{"compound": "NbAs", "space_group": "No. 194", "method": "PW91", "density of states N(E) averaged over approximately EF ± 0.2 eV [states/eV per atom]": 0.419, "mean magnitude of the group velocity on the Fermi surface [10⁵ m/s]": 3.141}
{"compound": "Al2CaGe2", "space_group": "No. 164", "system": "with the lattice vectors of YAl2Ge2", "method": "r²SCAN", "density of states N(E) averaged over approximately EF ± 0.2 eV [states/eV per atom]": 0.140}
{"compound": "rock-salt VC", "space_group": "No. 225", "method": "GGA-PBE", "density of states N(E) averaged over approximately EF ± 0.2 eV [states/eV per atom]": 0.569, "mean magnitude of the group velocity on the Fermi surface [10⁵ m/s]": 4.649, "Voigt–Reuss–Hill shear modulus [GPa]": 218.2, "isotropic Young's modulus in the Voigt–Reuss–Hill (VRH) scheme [GPa]": 529.1, "second-order elastic constant C11 [GPa]": 648.6, "second-order elastic constant C12 [GPa]": 135.9, "measured": "shear modulus = 159 GPa, Young's modulus = 422 GPa"}
{"compound": "TaTiTe4", "space_group": "No. 164", "system": "uniaxial strain ∥ [11-20]: -4.5%, transverse dimensions constant", "method": "PBE+D3(BJ)", "density of states N(E) averaged over approximately EF ± 0.2 eV [states/eV per atom]": 0.615, "strain energy per atom [meV/atom]": 19.54, "tension-positive uniaxial stress [GPa]": -5.399}
{"compound": "WLi3Cl6", "space_group": "No. 225", "method": "GGA-PBEsol", "density of states N(E) averaged over approximately EF ± 0.2 eV [states/eV per atom]": 0.874}
{"compound": "HgSnSeTe", "space_group": "No. 25", "system": "uniaxial strain ∥ [010]: +4.5%, transverse dimensions constant", "method": "rSCAN", "density of states N(E) averaged over approximately EF ± 0.2 eV [states/eV per atom]": 0.182, "mean magnitude of the group velocity on the Fermi surface [10⁵ m/s]": 6.340, "strain energy per atom [meV/atom]": 15.19, "tension-positive uniaxial stress [GPa]": 3.352}
{"compound": "NiCoRuSi6", "space_group": "No. 44", "method": "GGA-PBEsol", "density of states N(E) averaged over approximately EF ± 0.2 eV [states/eV per atom]": 0.356}
{"compound": "Co4NbTa", "space_group": "No. 216", "method": "SCAN", "density of states N(E) averaged over approximately EF ± 0.2 eV [states/eV per atom]": 0.749, "electron spin polarization in an energy window around EF [%]": 28.71, "largest on-site spin moment [μB]": 1.360}
{"compound": "ZrTi5", "space_group": "P-6m2", "system": "+3% uniaxial strain along [11-20], other dimensions held", "method": "LDA", "density of states N(E) averaged over approximately EF ± 0.2 eV [states/eV per atom]": 1.102}
{"compound": "Ni2PtFe", "space_group": "No. 12", "method": "GGA-PBEsol", "density of states N(E) averaged over approximately EF ± 0.2 eV [states/eV per atom]": 1.298, "mean magnitude of the group velocity on the Fermi surface [10⁵ m/s]": 2.386, "electron spin polarization in an energy window around EF [%]": -71.54, "largest on-site spin moment [μB]": 2.836}
{"compound": "Y2Re4SiGeC2", "space_group": "Amm2", "system": "at 12 GPa", "method": "SCAN", "density of states N(E) averaged over approximately EF ± 0.2 eV [states/eV per atom]": 0.445}
{"compound": "Pb3Si5", "space_group": "No. 25", "system": "under biaxial strain of +1% in the (001) plane", "method": "GGA-PBEsol", "density of states N(E) averaged over approximately EF ± 0.2 eV [states/eV per atom]": 0.261, "strain energy per atom [meV/atom]": 0.954, "mean in-plane stress (negative in compression) [GPa]": 0.606}
{"compound": "In2Ti4CO", "space_group": "No. 164", "method": "GGA-PBEsol", "density of states N(E) averaged over approximately EF ± 0.2 eV [states/eV per atom]": 0.549}
{"compound": "Cu2ZrHfSi4", "space_group": "No. 99", "system": "under biaxial strain of -1% in the (001) plane", "method": "GGA-PBEsol", "density of states N(E) averaged over approximately EF ± 0.2 eV [states/eV per atom]": 0.383}
{"compound": "FeBiO3", "space_group": "No. 161", "system": "spin-unpolarized", "method": "GGA-PBE", "density of states N(E) averaged over approximately EF ± 0.2 eV [states/eV per atom]": 1.006}
{"compound": "CoRu2", "space_group": "Fm-3m", "method": "optB86b-vdW", "density of states N(E) averaged over approximately EF ± 0.2 eV [states/eV per atom]": 1.543, "mean magnitude of the group velocity on the Fermi surface [10⁵ m/s]": 3.101, "electron spin polarization in an energy window around EF [%]": -15.90, "largest on-site spin moment [μB]": 0.932}
{"compound": "YHg", "space_group": "No. 221", "method": "r²SCAN", "density of states N(E) averaged over approximately EF ± 0.2 eV [states/eV per atom]": 0.737, "mean magnitude of the group velocity on the Fermi surface [10⁵ m/s]": 4.978, "Voigt–Reuss–Hill shear modulus [GPa]": 31.48, "isotropic Young's modulus in the Voigt–Reuss–Hill (VRH) scheme [GPa]": 82.65, "second-order elastic constant C11 [GPa]": 101.7, "second-order elastic constant C12 [GPa]": 59.48}
{"compound": "MgPbSe2", "space_group": "No. 187", "system": "with the lattice vectors of PbCdSe2", "method": "PBE+D3(BJ)", "remark": "doubtful", "density of states N(E) averaged over approximately EF ± 0.2 eV [states/eV per atom]": 0.241}
{"compound": "MoTiN2", "space_group": "No. 164", "system": "under 5 GPa", "method": "GGA-PBEsol", "density of states N(E) averaged over approximately EF ± 0.2 eV [states/eV per atom]": 0.258}
{"compound": "alpha-MoB2", "space_group": "P6/mmm", "system": "+1.5% shear strain between [0001] and [11-20]", "method": "SCAN", "density of states N(E) averaged over approximately EF ± 0.2 eV [states/eV per atom]": 0.471, "mean magnitude of the group velocity on the Fermi surface [10⁵ m/s]": 6.780, "strain energy per atom [meV/atom]": 0.878, "tangential stress [GPa]": 2.187}
{"compound": "PbSiCSn", "space_group": "No. 160", "system": "under 1.5 GPa", "method": "rev-vdW-DF2", "density of states N(E) averaged over approximately EF ± 0.2 eV [states/eV per atom]": 0.292}
{"compound": "SnIn6", "space_group": "No. 12", "system": "under biaxial strain of -1.5% in the (001) plane", "method": "SCAN", "remark": "doubtful: the k-mesh, or the interpolation on it, may be too coarse", "density of states N(E) averaged over approximately EF ± 0.2 eV [states/eV per atom]": 0.423}
{"compound": "Sn8PtPd", "space_group": "No. 21", "method": "GGA-PBEsol", "density of states N(E) averaged over approximately EF ± 0.2 eV [states/eV per atom]": 0.362}
{"compound": "GaMnNi2", "space_group": "No. 139", "system": "uniaxially strained by +3% along [100]", "method": "GGA-PBEsol", "density of states N(E) averaged over approximately EF ± 0.2 eV [states/eV per atom]": 0.550, "mean magnitude of the group velocity on the Fermi surface [10⁵ m/s]": 4.031, "electron spin polarization in an energy window around EF [%]": -13.46, "largest on-site spin moment [μB]": 3.140, "strain energy per atom [meV/atom]": 4.552, "tension-positive uniaxial stress [GPa]": 3.742, "measured": "unstrained GaMnNi2 (phase not stated): ordered moment = 2.8 μB (for Mn, 100 K, polarised neutron diffraction)"}
{"compound": "NiCoIrTi", "space_group": "No. 47", "method": "TPSS", "density of states N(E) averaged over approximately EF ± 0.2 eV [states/eV per atom]": 0.752, "mean magnitude of the group velocity on the Fermi surface [10⁵ m/s]": 3.225, "electron spin polarization in an energy window around EF [%]": -18.62, "largest on-site spin moment [μB]": 1.031}
{"compound": "monoclinic NiNaO2", "system": "under biaxial strain of -3.6% in the (001) plane, other dimensions fixed", "method": "GGA-PBEsol", "density of states N(E) averaged over approximately EF ± 0.2 eV [states/eV per atom]": 0.249, "mean magnitude of the group velocity on the Fermi surface [10⁵ m/s]": 1.425, "electron spin polarization in an energy window around EF [%]": 91.87, "largest on-site spin moment [μB]": 0.695, "strain energy per atom [meV/atom]": 30.39, "mean in-plane stress (negative in compression) [GPa]": -14.59, "measured": "unstrained NiNaO2 (monoclinic Jahn-Teller distorted layered structure, C2/m): ordered moment = 1 μB (powder, for Ni, neutron diffraction)"}
{"compound": "Ti2CSi", "space_group": "No. 166", "system": "under 2 GPa", "method": "GGA-PBEsol", "density of states N(E) averaged over approximately EF ± 0.2 eV [states/eV per atom]": 0.440}
{"compound": "GaNiMn2N", "space_group": "No. 123", "method": "LDA", "density of states N(E) averaged over approximately EF ± 0.2 eV [states/eV per atom]": 0.588, "electron spin polarization in an energy window around EF [%]": -4.65, "largest on-site spin moment [μB]": 1.388}
{"compound": "NaInO", "space_group": "No. 123", "method": "GGA-PBEsol", "density of states N(E) averaged over approximately EF ± 0.2 eV [states/eV per atom]": 0.220, "mean magnitude of the group velocity on the Fermi surface [10⁵ m/s]": 5.517}
{"compound": "Ni3Fe5", "space_group": "No. 65", "system": "under biaxial strain of +2.4% in the (100) plane", "method": "LDA", "remark": "doubtful", "density of states N(E) averaged over approximately EF ± 0.2 eV [states/eV per atom]": 1.305, "electron spin polarization in an energy window around EF [%]": 16.40, "largest on-site spin moment [μB]": 1.958, "strain energy per atom [meV/atom]": 17.81, "mean in-plane stress (negative in compression) [GPa]": 11.70}
{"compound": "Ni3Ag3Sb2", "space_group": "P4mm", "method": "GGA-PBE", "density of states N(E) averaged over approximately EF ± 0.2 eV [states/eV per atom]": 0.715}
{"compound": "Cd2SSe", "space_group": "No. 166", "method": "LDA", "remark": "doubtful", "density of states N(E) averaged over approximately EF ± 0.2 eV [states/eV per atom]": 0.158}